Simulation summary

Calculations on Ba2 Mn1 O6 V1 [P4/mmm] with MACE-MPA-0 (machine-learned potential) yield a G_VRH of 75.46 GPa, an E_Hill of 186.9 GPa, a C11 of 223.2 GPa, a C12 of 93.75 GPa, a C13 of 76.60 GPa and a C33 of 155.7 GPa. Calculations on K1 Nb2 O8 V1 [Pmmn] with PBE+U yield a formation energy of -2.77 eV per atom. Experiment gives unstrained ZrV2 (Fd-3m) a volume of 17.23 Å³/atom (diffraction). With DFT (LDA), we obtain for C15 ZrV2 [Fd-3m] (+2.4% biaxial strain in the (001) plane) an average volume per atom of 15.7 Å³/atom. Calculations on titanium monosilicide [P4/nmm] with SCAN (remark: doubtful) yield an average electron speed at the Fermi level of 2.892 10⁵ m/s. Calculations on Br2 Sc1 [Fm-3m] with DFT-PBE yield an average DOS within approximately ±0.2 eV of the Fermi level of 2.038 states/eV per atom and an average electron speed at the Fermi level of 1.145 10⁵ m/s. With PET-MAD-S 1.6 (machine-learned potential), we obtain for C1 N1 Ru1 Ti1 [R3m] a C11 of 427.3 GPa, a C12 of 172.7 GPa, a C13 of 97.73 GPa, a C33 of 285.9 GPa and a C44 of -2.89 GPa. Experiment gives unstrained Co2 Ta1 (α, MgZn2 type, P63/mmc) a density of 12.73 g/cm³ (X-ray density, X-ray diffraction). Experiment gives unstrained Co2 Ta1 (Fd-3m) a = 6.71 Å (diffraction). Calculations on Co2 Ta1 [Fd-3m] ((111) in-plane biaxial strain of +1%) with DFT-PBEsol yield a unit-cell edge length a of 6.665 angstrom, a calculated density of 13.41 g/cm³, a mean distance to the closest neighbouring atom of 2.474 angstrom, a shortest Ta–neighbor distance in the first coordination shell of 2.736 angstrom and a maximum first-shell bond length around tantalum of 2.891 angstrom. In the lab, FePO4 (Cmcm) shows a = 5.231, b = 7.774, c = 6.333 Å (neutron powder diffraction, on the paper's own axes). In the lab, FePO4 (ε, Cmcm) shows a density of 3.84 g/cm³ (metastable high-pressure polymorph). Calculations on ferric orthophosphate [Cmcm] (spin-unpolarized) with DFT-r2SCAN yield a unit-cell edge length a of 5.081 angstrom, a b lattice parameter of 7.647 angstrom, a length of lattice vector c of 5.945 angstrom, a calculated density of 4.337 g/cm³ and a mean distance to the closest neighbouring atom of 1.591 angstrom. Calculations on VPtTe4 [P2/m] (at 6 GPa) with DFT-PBEsol yield an average volume per atom of 22.8 Å³/atom. Calculations on ordered In0.5Sc0.5N [P3m1] with DFT-PBEsol yield an average electron effective mass of 0.55 mₑ. Calculations on Bi1 Fe1 Te2 Zr2 [P-4m2] with DFT-r2SCAN yield a magnetic moment of 0.29 μ_B/atom. Calculations on Ge2Ga2O5 [P-3m1] with r2SCAN+rVV10 yield an average volume per atom of 11.5 Å³/atom. Calculations on RuCo2Cu [Cm] with DFT (LDA) yield an average DOS within approximately ±0.2 eV of the Fermi level of 1.433 states/eV per atom, an average electron speed at the Fermi level of 2.160 10⁵ m/s, a spin polarization P close to the Fermi level of -22.76 % and a maximum spin magnetic moment on a single atom of 1.424 Bohr magnetons. Calculations on HfTaSi2O8 [C2/m] with vdW-DF-C09 yield an average DOS within approximately ±0.4 eV of the Fermi level of 0.087 states/eV per atom. Calculations on C5 Ge1 Si5 Sn1 [Cm] with PET-MAD-S 1.6 (machine-learned potential) yield an average volume per atom of 12.6 Å³/atom. With GW (G0W0 from LDA), we obtain for CuAu-ordered Ga0.5Al0.5As [P-4m2] a computed electronic band gap of 1.28 eV. With DFT-PBEsol, we obtain for Ag1 Ga1 Ni8 Zr2 [R3m] (remark: doubtful: it includes the strain energy of another functional's geometry) a formation energy of -0.40 eV per atom. Calculations on C6 Ta5 W1 [Cmmm] with LAK (remark: doubtful: it includes the strain energy of another functional's geometry) yield a formation energy of -0.50 eV per atom. With DFT-PBE, we obtain for In3As2Sb [I-4m2] a lowest zone-center optical phonon frequency (negative if imaginary) of 41.28 cm⁻¹. With WC, we obtain for Co3Ag [Imm2] (+4.5% shear strain between [001] and [010]) an average DOS within approximately ±0.2 eV of the Fermi level of 0.876 states/eV per atom, a spin polarization P close to the Fermi level of -61.90 % and a maximum spin magnetic moment on a single atom of 1.708 Bohr magnetons. Calculations on I1 In4 O4 P1 [C2/m] (at the lattice parameters of Bi4PO4I) with DFT-HSE06 yield a computed electronic band gap of 0.00 eV. With DFT-PBEsol, we obtain for ordered Sr0.2Ca0.8S [R-3m] (at the lattice parameters of SrCd4S5) a mean distance to the closest neighbouring atom of 2.747 angstrom and an average distance from the Ca site to its 6 nearest neighbors of 2.736 angstrom. Calculations on Ag1 Cu1 Pd1 Sn1 [Pm] ((100) in-plane biaxial strain of +1.2%) with DFT-PBEsol yield an average volume per atom of 16.0 Å³/atom. With HSEsol, we obtain for a sheet of BN (+2.4% uniaxial strain along a shortest lattice vector, other dimensions held) (remark: doubtful: it includes the strain energy of another functional's geometry) an E_strained − E_unstrained of 27.09 meV per atom. Calculations on Bi1 Ge1 Sb1 Se4 [I-4m2] with DFT-PBEsol yield a calculated density of 6.496 g/cm³, a mean distance to the closest neighbouring atom of 2.803 angstrom, a unit-cell edge length a of 5.703 angstrom, a length of lattice vector c of 11.30 angstrom and an average first-shell bond length around the Se site of 2.848 angstrom. Experimentally, KF (Fm-3m) has a band gap of 10.8 eV (rock salt, mostly low-temperature values). With PBE0@PBE, we obtain for potassium fluoride [Fm-3m] a computed electronic band gap of 9.18 eV. Calculations on an ultrathin sheet of Mo1 O8 V2 (+1% uniaxial strain along the shortest lattice vector) with MACE-MPA-0 (machine-learned potential) yield an E_strained − E_unstrained of 0.637 meV per atom and a σ_2D (uniaxial, tensile positive) of 0.692 N/m. With PET-OMAD-S+D3(BJ) (machine-learned potential), we obtain for Bi1 Sb1 Se2 Te1 [R3m] ((0001) in-plane biaxial strain of -1.2%) a lowest zone-center optical phonon frequency (negative if imaginary) of 51.69 cm⁻¹. Calculations on O6 Pb1 Sr1 Ti2 [Fm-3m] with DFT-PBE (remark: doubtful) yield a direction-averaged hole mass m_h (harmonic mean) of 1.435 mₑ. In the lab, Zr0.5Ti0.5O2 (alloy, Pbcn) shows a band gap of 3.65 eV (diffuse reflectance at room temperature). Calculations on ordered Zr0.5Ti0.5O2 [P-4m2] with mBJ yield a computed lowest direct band-gap energy E_dir of 3.447 eV. Calculations on Bi2Sr2CaCu2O8 [I4/mmm] with PBE+D3(BJ) yield an average volume per atom of 14.4 Å³/atom. With PBE+U, we obtain for CsV3O8 [P21/m] a formation energy of -2.38 eV per atom.